r2SCAN run on chalcopyrite ZnSiP2 (space group I-42d), -2.4% biaxial strain in the (110) plane finished: cell volume per atom = 18 Å³/atom
PBEsol run on ClI₅K₂Na₄ (space group C2/m), +2.4% shear deformation between [010] and [001] finished: effective mass of electrons = 0.30 m_e
MACE-MPA-0+D3(BJ) (machine-learned potential) run on C5H8NO3PS (space group P21/c), at 1.5 GPa (remark: doubtful: it relaxed to a cell whose proportions differ from the given one's by over 8%; without LO-TO splitting) finished: ω_max(Γ) = 3194 1/cm
r2SCAN run on Ag2SiO3 (space group P212121), -0.8% uniaxial strain along [010] finished: harmonic mean of the directional hole effective masses = 2.101 m_e, strain energy = 0.125 meV per atom, uniaxial normal stress (compression negative) = -0.310 GPa
rVV10 run on Nb2W2S7Se (space group P3m1) finished: DOS within ~0.4 eV of E_F = 0.378 states/eV per atom
PET-OMat-S (machine-learned potential) run on MoSi₂Ta₂ (space group P4/mbm) finished: elastic stiffness coefficient c44 = 141.8 GPa, polycrystalline Poisson's ratio ν (Hill average) = 0.269, longitudinal sound velocity v_l (polycrystalline) = 5.696 km s⁻¹, aggregate shear-wave velocity V_S = 3.201 km s⁻¹, Debye temperature from elastic constants = 426.1 K
HSE06 run on Au₂CdS₂Se₂Si (space group C2) finished: aggregate shear-wave velocity V_S = 1.270 km s⁻¹, Debye temperature from elastic constants = 147.6 K
HSE06 run on CP₄Si₂ (space group Aea2) finished: calculated bandgap energy = 0.5 eV
Stillinger-Weber (force field) run on ordered Cd₀.₂Hg₀.₄Zn₀.₄Se (space group R3m), ordered, space group R3m, 12% unlike pairs finished: bulk modulus K = 58 GPa
PBEsol run on Al₂NP (space group Pmn2₁) (remark: doubtful: the gap is so narrow that the bands may be crossed or inverted) finished: calculated bandgap energy = 0.1 eV
G0W0+BSE run on TiGeO4 (space group Cm) finished: binding energy of the first direct exciton = 0.834 eV, excitation energy of the lowest-lying bright excitonic state = 4.390 eV, BSE refractive index at 589 nm = 2.097
WC run on ordered RbK₀.₂₅Na₀.₂₅Li₀.₅Te (space group I4̄2m) (remark: doubtful) finished: harmonic mean of the directional hole effective masses = 1.076 m_e
PBEsol run on NiS₄V₂ (space group C2/m) finished: DOS within ~0.4 eV of E_F = 0.682 states/eV per atom, G_VRH = 69.68 GPa, Young's modulus (Voigt–Reuss–Hill average) = 175.2 GPa, polycrystalline Poisson's ratio ν (Hill average) = 0.257, longitudinal sound velocity v_l (polycrystalline) = 6.606 km s⁻¹, aggregate shear-wave velocity V_S = 3.779 km s⁻¹
HSE06 run on Cd4SSe2Te (space group Amm2), at 8 GPa finished: longest Se bond length in the first coordination shell = 2.592 Å, relative volume variation = -11.66 %
HSE06 run on As₃B₇Sb₄ (space group R3), under biaxial strain of -3.6% in the (0001) plane finished: out-of-plane strain normal to (0001) = 0.983 %
PET-OMat-S (machine-learned potential) run on IrRh₄ (space group R3̄m) finished: elastic stiffness coefficient c44 = 137.7 GPa, polycrystalline Poisson's ratio ν (Hill average) = 0.254, longitudinal sound velocity v_l (polycrystalline) = 5.744 km s⁻¹, aggregate shear-wave velocity V_S = 3.300 km s⁻¹, Debye temperature from elastic constants = 451.3 K
LDA run on CdP₂ (space group Pna2₁) finished: calculated bandgap energy = 1.3 eV [lab value: CdP2 (P43212): band gap 2.06 eV (single crystal, 300 K)]
PET-OMat-S (machine-learned potential) run on EuLaMg₂ (space group Fm3̄m) finished: bulk modulus K = 27 GPa
r2SCAN+D3(BJ) run on CO₂ (space group Pnma) finished: calculated bandgap energy = 7.3 eV
PET-OMat-S (machine-learned potential) run on Co₂Ga₃V₃ (space group P6̄2m) finished: E_form = -0.2 eV per atom
MACE-MPA-0 (machine-learned potential) run on C₂N₄Sn (space group Pn3̄m) finished: wavenumber of the lowest-lying optical phonon at the Brillouin zone centre (negative if imaginary) = -112.8 1/cm
HSE06 run on GaO₃Sb (space group R3m) finished: calculated E_g (direct) = 4.738 eV
PBEsol run on Cs2BeSi (space group Cmcm) finished: wavenumber of the lowest-lying optical phonon at the Brillouin zone centre (negative if imaginary) = 37.10 1/cm
EAM (force field) run on Ag₇Pt₃ (space group Amm2) finished: bulk modulus K = 132 GPa
PET-OMat-S (machine-learned potential) run on Ir₂LaYZn (space group Pmmn), under an applied pressure of 3 GPa finished: cell volume per atom = 21 Å³/atom
WC run on Cs2LiNF6 (space group Fm-3m) finished: cell volume per atom = 14 Å³/atom
r2SCAN+D3(BJ) run on Mo₂Se₈TaV (space group Pmm2) finished: cell volume per atom = 21 Å³/atom
WC run on MnRh2In (space group P4/mmm), +1% biaxial strain in the (001) plane finished: DOS within ~0.2 eV of E_F = 0.741 states/eV per atom, ⟨v_F⟩ = 2.339 10⁵ m/s, spin polarization P close to the Fermi level = 67.24 %, maximum local spin moment = 3.671 μ_B
PET-OMat-S (machine-learned potential) run on Al₂CoNi (space group Fm3̄m) finished: longitudinal sound velocity v_l (polycrystalline) = 6.431 km s⁻¹, aggregate shear-wave velocity V_S = 3.304 km s⁻¹, Debye temperature from elastic constants = 483.0 K
SCAN run on ordered Hf₀.₅Zr₀.₅N (space group C2/m), under biaxial strain of +1% in the (001) plane finished: DOS within ~0.4 eV of E_F = 0.307 states/eV per atom
CAM-B3LYP run on AsBaK (space group F4̄3m), lattice fixed to that of KBaSb finished: calculated E_g (direct) = 4.010 eV, G_VRH = 8.77 GPa, Young's modulus (Voigt–Reuss–Hill average) = 21.10 GPa, elastic stiffness coefficient c11 = 34.26 GPa, elastic stiffness coefficient c12 = 0.61 GPa, elastic stiffness coefficient c44 = 5.49 GPa
PBEsol run on Ag₂Al₂NiRu₃ (space group P4/mmm), lattice fixed to that of Ru₃Ir₂NiAl₂ finished: mean NN distance = 2.565 Å, average distance from the Ag site to its 12 nearest neighbors = 2.749 Å